{"formula": "B20 cobalt monosilicide", "case": "pressurized to 4 GPa", "xc": "DFT-r2SCAN", "volume [Å³ per atom]": 10}
{"formula": "hexagonal AlBAs₂", "sg": "P-6m2, #187", "xc": "r²SCAN+rVV10", "volume [Å³ per atom]": 24}
{"formula": "MgNi2-type TiCo₂", "case": "under uniaxial strain of +2% in the [0001] direction", "xc": "DFT-PBEsol", "volume [Å³ per atom]": 12, "experiment": "unstrained TiCo2 (Fd-3m): volume = 12.55 Å³/atom (diffraction)"}
{"formula": "cubic Nb₄AlTe₈", "sg": "F-43m, #216", "case": "-1.5% isotropic strain within the (111) plane", "xc": "DFT-PBEsol", "volume [Å³ per atom]": 26}
{"formula": "hexagonal indium monosulfide (InS)", "sg": "P6₃/mmc, #194", "xc": "PET-OMat-S (machine-learned potential)", "volume [Å³ per atom]": 23, "experiment": "InS (Pnnm): volume = 23.29 Å³/atom (diffraction)"}
{"formula": "cubic iron palladium (FePd)", "sg": "Pm-3m, #221", "case": "pressurized to 4.5 GPa", "xc": "PET-OMat-S (machine-learned potential)", "remark": "not the ground state", "volume [Å³ per atom]": 13}
{"formula": "CuO2", "sg": "Cmcm", "xc": "r²SCAN+rVV10", "volume [Å³ per atom]": 9, "experiment": "CuO2 (Fmmm): volume = 18.93 Å³/atom (diffraction)"}
{"formula": "hexagonal CaZrIr₆Si₄", "sg": "P6/mmm, #191", "case": "pressurized to 6 GPa", "xc": "DFT-PBE", "volume [Å³ per atom]": 16}